Calculated properties

PtCu6Zn in #123 was studied in MACE-MPA-0 (machine-learned potential), where its bulk modulus B equals 139 GPa. CaPbCl4 in P4/mmm was studied in PBEsol, where its bulk modulus B equals 43 GPa. Within MN12-SX, GaBNP in #156 (at a pressure of 8 GPa) is found to have a theoretical Eg^dir of 1.427 eV. Within HSEsol, Pd7Sn in Fm-3m is found to have a DOS near EF (about ±0.2 eV) of 0.721 states/eV per atom. Within HISS, hafnia in #205 is found to have a theoretical energy band gap of 6.4 eV. As measured, HfO2 (amorphous) has a band gap of 5.7 eV (electron energy loss spectroscopy). Within PBEsol, ZrGe5N8 in R-3m (remark: doubtful) is found to have a static dielectric constant ε0 of 36. Fr2WOCl5 in I4mm (at 4 GPa) was studied in r²SCAN (remark: without LO-TO splitting), where its top zone-centre optical mode equals 962 1/cm. Within rVV10, AsN2F5 in #71 is found to have a bulk modulus B of 14 GPa. Cs2Li2SSe in P4mm was studied in HSE06, where its theoretical energy band gap equals 3.5 eV. Within PBEsol, LaSn2Sb in #123 (remark: doubtful) is found to have an average vF of 6.423 10⁵ m/s. GaAl3N2P2 in Pm (+3% uniaxial strain along [001]) was studied in PBEsol on HSE06 bands + SOC, where its directionally averaged electron mobility at 300 K equals 862.2 cm²/(V s), its electron mobility parallel to the applied stress at 300 K equals 851.4 cm²/(V s), its μn (⊥ stress, avg., 300 K) equals 867.6 cm²/(V s), its μp at 300 K (isotropic average) equals 131.5 cm²/(V s), its μh along the stress axis at 300 K equals 13.23 cm²/(V s) and its mean hole mobility transverse to the applied stress at 300 K equals 190.6 cm²/(V s). 9R copper was studied in r²SCAN, where its phonon-limited basal-plane resistivity at 300 K equals 1.966 μΩ cm, its e-ph resistivity at 300 K (I ∥ c) equals 1.891 μΩ cm, its total EPC strength λ equals 0.137 and its electronic MFP λe (T = 300 K) equals 37.18 nm. As measured, Cu (Fm-3m) has a resistivity of 1.72 μΩ cm (OFHC copper) and an electron–phonon coupling constant of 0.13 (average over Fermi surface). As measured, Cu (fcc, Fm-3m) has a resistivity of 1.7 μΩ cm (298 K). Within PBEsol, Ga3B2P5 in #44 is found to have a theoretical energy band gap of 0.6 eV. Sr2Sn2AsP in #6 was studied in r²SCAN (remark: doubtful), where its mixing enthalpy with respect to Cmcm SrSnAs and Cmcm SrSnP equals 8.510 meV per atom. Pb3Bi2S6 in #166 was studied in LDA, where its hole eff. mass (directional harmonic avg.) equals 0.305 m0, its VRH shear modulus G equals 32.29 GPa, its E_VRH equals 80.59 GPa, its c11 equals 108.0 GPa and its c12 equals 31.09 GPa. Within rVV10, HfTi4S4Se6 in P3m1 is found to have a theoretical energy band gap of 0.0 eV. Within vdW-DF-C09, 1T-palladium diselenide in #164 (at a pressure of 1 GPa) is found to have a volume per atom of 20 Å³/atom. As measured, PdSe2 (Pbca) at ambient pressure has a volume of 21.20 Å³/atom (diffraction). Within SevenNet-l3i5 (machine-learned potential), Li2Ca2SbBi in P-6m2 is found to have a c44 of 19.44 GPa, a polycrystalline Poisson's ratio ν (Hill average) of 0.278, a longitudinal wave velocity of the polycrystalline aggregate of 3.549 km s⁻¹, a transverse wave speed cT in a polycrystalline solid of 1.967 km s⁻¹ and a Debye temperature from elastic constants of 221.5 K. STO in #148 was studied in HSE06, where its theoretical Eg^dir equals 5.415 eV. In the lab, SrTiO3 (cubic perovskite) shows a smallest direct gap of 3.75 eV (298 K, Gamma-Gamma). Within HSE06, Ag2Ga2TeS3 in #5 is found to have a ρ of 5.045 g/cm^3, a mean nearest-neighbour distance of 2.404 Å, an a of 12.18 Å, a unit cell dimension b of 5.835 Å, a lattice parameter c of 6.048 Å and a β (conventional cell) of 117.6 deg. W3Cr in #225 was studied in revTPSS (remark: doubtful), where its average vF equals 4.040 10⁵ m/s. Within r²SCAN, CrAg5 in #65 is found to have a heat of formation of 0.1 eV/atom. Ti3S in #167 was studied in r²SCAN, where its DOS near EF (about ±0.2 eV) equals 0.925 states/eV per atom. Within HSE06, Ta2WTiC2 in #6 (remark: doubtful: it includes the strain energy of another functional's geometry) is found to have a heat of formation of -0.7 eV/atom.